{"formula": "GaInSTe", "case": "nanosheet", "xc": "PBE+D3(BJ)", "unit-cell parameter a [Å]": 3.986, "average nearest-neighbor distance [Å]": 2.601, "distance between the outermost atomic planes [Å]": 5.076}
{"formula": "GeBi2SeTe3", "case": "nanosheet", "xc": "rVV10", "unit-cell parameter a [Å]": 4.313, "average nearest-neighbor distance [Å]": 3.014, "distance between the outermost atomic planes [Å]": 11.41}
{"formula": "CoCuMn2Ge2", "sg": "No. 187", "xc": "PBE", "unit-cell parameter a [Å]": 4.111, "c-axis lattice parameter [Å]": 5.272, "D_calc [g cm⁻³]": 8.128, "average nearest-neighbor distance [Å]": 2.448, "mean Ge–neighbor distance (11 nearest neighbors) [Å]": 2.607}
{"formula": "FeCo2Ni", "sg": "P4/mmm", "xc": "PBEsol", "unit-cell parameter a [Å]": 3.474, "c-axis lattice parameter [Å]": 3.504, "D_calc [g cm⁻³]": 9.126, "average nearest-neighbor distance [Å]": 2.456, "mean Ni–neighbor distance (12 nearest neighbors) [Å]": 2.464}
{"formula": "palladium", "sg": "No. 225", "expt.": "a = 3.89 Å (fcc, 298 K), density 12.023 g/cm³ (296 K, annealed)", "xc": "PBEsol", "unit-cell parameter a [Å]": 3.873, "D_calc [g cm⁻³]": 12.16, "average nearest-neighbor distance [Å]": 2.739, "mean Pd–neighbor distance (12 nearest neighbors) [Å]": 2.739}
{"formula": "NbTaN2", "sg": "No. 187", "xc": "PBE", "unit-cell parameter a [Å]": 2.956, "c-axis lattice parameter [Å]": 11.57, "D_calc [g cm⁻³]": 11.46, "average nearest-neighbor distance [Å]": 2.233, "mean N–neighbor distance (6 nearest neighbors) [Å]": 2.237}
{"formula": "VTi2ZrSi4", "sg": "No. 47", "xc": "PBEsol", "unit-cell parameter a [Å]": 3.582, "unit-cell edge length b [Å]": 4.299, "c-axis lattice parameter [Å]": 7.577, "D_calc [g cm⁻³]": 4.985, "average nearest-neighbor distance [Å]": 2.570, "mean Si–neighbor distance (12 nearest neighbors) [Å]": 2.757}
{"formula": "SnCuLa", "sg": "No. 194", "expt.": "a = 4.583, c = 8.173 Å (powder and single-crystal XRD)", "xc": "PBEsol", "unit-cell parameter a [Å]": 4.533, "c-axis lattice parameter [Å]": 8.118, "D_calc [g cm⁻³]": 7.383, "average nearest-neighbor distance [Å]": 2.849, "mean La–neighbor distance (12 nearest neighbors) [Å]": 3.312}
{"formula": "BiSbSe2Te", "case": "sheet", "xc": "PBE+D3(BJ)", "unit-cell parameter a [Å]": 4.135, "average nearest-neighbor distance [Å]": 2.896, "distance between the outermost atomic planes [Å]": 7.250}
{"formula": "rutile tin dioxide", "sg": "No. 136", "expt.": "a = 4.737, c = 3.185 Å (tetragonal), density 6.95 g/cm³ (cassiterite, single crystal)", "xc": "PBE", "unit-cell parameter a [Å]": 4.816, "c-axis lattice parameter [Å]": 3.230, "D_calc [g cm⁻³]": 6.681, "average nearest-neighbor distance [Å]": 2.084, "mean Sn–neighbor distance (6 nearest neighbors) [Å]": 2.086}
{"formula": "TaSTe", "case": "nanosheet", "xc": "PBE+D3(BJ)", "unit-cell parameter a [Å]": 3.495, "average nearest-neighbor distance [Å]": 2.578, "distance between the outermost atomic planes [Å]": 3.362}
{"formula": "AlCuCoMn", "sg": "No. 99", "xc": "PBE", "remark": "not the ground state", "unit-cell parameter a [Å]": 2.956, "c-axis lattice parameter [Å]": 5.773, "D_calc [g cm⁻³]": 6.727, "average nearest-neighbor distance [Å]": 2.519, "mean Mn–neighbor distance (14 nearest neighbors) [Å]": 2.708}